First-principles data

## CsMgAs (P4/nmm, No. 129)
DFT-LDA results
remark: without LO-TO splitting
top zone-centre optical mode: 296 1/cm

## Ag₃AsO₄ (P4̄3n, No. 218), under biaxial strain of +3% in the (001) plane, other dimensions fixed
DFT (PBEsol) results
lowest zone-centre optic mode frequency (negative when imaginary): -51.15 1/cm

## Mn2FePd (Pmm2), at 4 GPa
WC results
magnetization M: 2.6 μB per atom

## BeCd₃S₄ (P4̄3m, No. 215), (001) biaxial strain, ε = +1%
BLYP+D3(BJ) results
lowest zone-centre optic mode frequency (negative when imaginary): 51.51 1/cm
one-third of the trace of the high-frequency dielectric tensor: 5.987
zero-frequency electronic refractive index (directional average): 2.447
optical birefringence (extraordinary minus ordinary): -0.018

## LaLu₃Te₄F₄ (Imm2, No. 44)
hybrid DFT (HSE06) results
calculated electronic band gap: 1.6 eV

## ZrWN₂ (P6̄, No. 174)
TPSS results
remark: doubtful: it includes the strain energy of another functional's geometry
E_form: -1.0 eV atom⁻¹

## ZrIrBi (F4̄3m, No. 216)
DFT (r2SCAN) results
remark: doubtful: two programs disagree under PBEsol
calculated electronic band gap: 0.5 eV

## AuCu5 (P-62m)
SCAN results
density of electronic states g(E) within roughly 0.2 eV on either side of the Fermi level: 0.312 states/eV per atom

## Y3TaO7 (Cmcm)
MACE-MPA-0 (machine-learned potential) results
volume: 14 Å^3/atom
measured: Y3TaO7 (C2221): volume 13.17 Å³/atom (diffraction)

## VS (Pnma, No. 62), (001) biaxial strain, ε = +0.5%
vdW-DF2 results
volume: 15 Å^3/atom
measured: unstrained VS (Pnma): volume 14.11 Å³/atom (diffraction)

## Ga6Sb3SeS2 (C2/m)
PET-OMAD-S (machine-learned potential) results
bulk modulus: 63 GPa

## Cs₂ScAlTe₄ (C2, No. 5), (001) biaxial strain, ε = +1%
DFT (r2SCAN) results
volume: 45 Å^3/atom

## BaPdZn₂ (R3̄m, No. 166), (0001) biaxial strain, ε = +2.4%
DFT (PBEsol) results
calculated electronic band gap: 0.0 eV

## TiNi₅ (Cmmm, No. 65)
DFT-LDA results
volume: 11 Å^3/atom

## Ruddlesden-Popper Ba2ZrO4 (I4/mmm)
DFT (PBEsol) results
volume: 17 Å^3/atom
measured: volume 17.16 Å³/atom (diffraction)

## CdZnS₂ (R3m, No. 160), [0001], [112̄0] shear strain component = +4.5%
DFT (PBEsol) results
lowest zone-centre optic mode frequency (negative when imaginary): 33.24 1/cm

## Ba₄InGa₅Si₂ (Imm2, No. 44)
PET-OMat-S (machine-learned potential) results
volume: 29 Å^3/atom

## TaCuAl2 (P4/mmm), on the lattice of TaCuGa2
DFT (r2SCAN) results
mean distance to the closest neighbouring atom: 2.726 Å
avg. NN distance at the Al site (12 neighbors): 2.743 Å

## SbAsN₆ (R3, No. 146), uniaxial strain ∥ [112̄0]: +0.5%
hybrid DFT (HSE06) results
calculated electronic band gap: 1.7 eV

## COS (R3m, No. 160), under 1.5 GPa
HSE06+D3 results
a-axis lattice constant: 5.907 Å
length of lattice vector c: 5.697 Å
volumetric mass density: 1.738 g/cc
mean distance to the closest neighbouring atom: 1.289 Å
shortest bond length from O to its first coordination sphere: 1.161 Å
d_max from O to its first coordination shell: 1.161 Å
measured: COS (F0_2, R3m) at ambient pressure: a = 6.21, c = 5.87 Å (below 135 K)

## RbTlPb2Cl6 (R3)
DFT (r2SCAN) results
volume: 34 Å^3/atom

## Ti₃Se₂ (I4/mmm, No. 139), cell parameters taken from Hf₃Se₂
LAK results
density of electronic states g(E) within roughly 0.2 eV on either side of the Fermi level: 0.511 states/eV per atom

## Cd6S3Se2Te (R3m)
AM05 results
remark: doubtful: it includes the strain energy of another functional's geometry
E_form: -0.5 eV atom⁻¹

## HfTiIr₆ (Fm3̄m, No. 225)
hybrid DFT (HSE06) results
volume: 15 Å^3/atom